rhombohedral Mo₃Cr₃Si₂ (#155), +3% [0001] uniaxial strain | PBEsol | N(E) within ~0.2 eV of E_F 0.652 states/eV per atom | ΔE vs. the undeformed cell 11.36 meV/atom | uniaxial stress σ (positive in tension) 9.554 GPa
rhombohedral sodium bismuth sulfide (#166) | revPBE | calculated E_gap 1.55 eV [experimental value: NaBiS2 (alloy, Fm-3m): band gap = 1.4 eV (nanostructure, optical absorption)]
stannite copper zinc germanium sulfide | PBEsol+D3(BJ) | calculated E_gap 0.38 eV [experimental value: band gap = 2.25 eV (stannite, 300 K, direct)]
trigonal LuCuNBr (#156) | r2SCAN | calculated E_gap 2.21 eV
InGaO3 (R3c), +3% uniaxial strain along [0001] | MACE-MPA-0 (machine-learned potential) (remark: without LO-TO splitting) | highest optical phonon frequency at Γ 594 cm-1
Y3C2Br (P-3m1), +1.5% biaxial strain in the (0001) plane, other dimensions held | PET-OMat-S (machine-learned potential) | lowest zone-center optical phonon frequency (negative if imaginary) 52.33 cm-1
MoSn2 (P6222) | PBE | calculated minimum direct band gap 0.312 eV
SiGa (I-4m2) | r2SCAN | N(E) within ~0.2 eV of E_F 0.404 states/eV per atom | average band velocity magnitude at E_F 11.86 10⁵ m/s
tetragonal CZTSe (#121), (001)-plane biaxial strain: +1.6% | PET-MAD-S 1.6 (machine-learned potential) | ΔE vs. the undeformed cell 2.466 meV/atom | average in-plane stress (tensile positive) 1.053 GPa
SnWO5 (I4mm) | PBEsol (remark: doubtful) | average electron effective mass 1.08 mₑ
tetragonal NaGa₄ (#139), -0.5% [001] uniaxial strain | AM05 | lowest zone-center optical phonon frequency (negative if imaginary) 46.38 cm-1
orthorhombic LiCuO₂ (#63) | PBEsol | formation energy -1.10 eV atom⁻¹
hexagonal Ta₂VN₃ (#189) | PBE | D_calc 11.46 g/cm^3 | ⟨d_NN⟩ 2.011 angstrom | unit cell dimension a 5.133 angstrom | lattice constant c 2.889 angstrom | average V-site bond length (3 nearest neighbors) 1.935 angstrom
hexagonal ReSSe (#186) | PBE | N(E) within ~0.2 eV of E_F 0.719 states/eV per atom
monoclinic B₂NP (#8) | MACE-MPA-0 (machine-learned potential) | atomic volume 9.9 A^3/atom
orthorhombic Cd₂SnCuO₄ (#25) | PBEsol (remark: doubtful) | N(E) within ~0.2 eV of E_F 0.260 states/eV per atom | spin polarization near E_F -57.69 %
delta-niobium nitride, at a pressure of 7.5 GPa | rev-vdW-DF2 (remark: doubtful) | N(E) within ~0.2 eV of E_F 0.443 states/eV per atom
chromium(II) iodide, two-dimensional (2D) nanosheet | PBE | maximum site-projected spin moment 3.644 μ_B
tetragonal yttrium nickel borocarbide (#139), (110)-plane biaxial strain: -1.5% | PBE | atomic volume 10.7 A^3/atom
cubic Ni₃Sn (#225) | r2SCAN | atomic volume 12.6 A^3/atom [experimental value: volume = 13.37 Å³/atom (diffraction)]
FeCoB2 (Amm2) | SevenNet-0 (machine-learned potential) | Hill shear modulus 92.88 GPa | Young's modulus (Voigt–Reuss–Hill average) 250.5 GPa | VRH Poisson's ratio 0.348 | longitudinal acoustic velocity (polycrystalline average) 7.447 km s⁻¹ | v_t (polycrystal) 3.591 km s⁻¹ | elastic-constant Debye temperature T_D 604.4 K
MgZnO2 (P3m1), P3m1 order with 33% unlike pairs | rigid-ion Morse (force field) | energy relative to the P3m1 ordering with 17% unlike pairs -0.167 meV/atom
monoclinic W₂Mo₂STe₇ (#6) | rev-vdW-DF2 | atomic volume 24.6 A^3/atom
hexagonal ThAu₂ (#191), at a pressure of 4.5 GPa | r2SCAN | lowest zone-center optical phonon frequency (negative if imaginary) 67.69 cm-1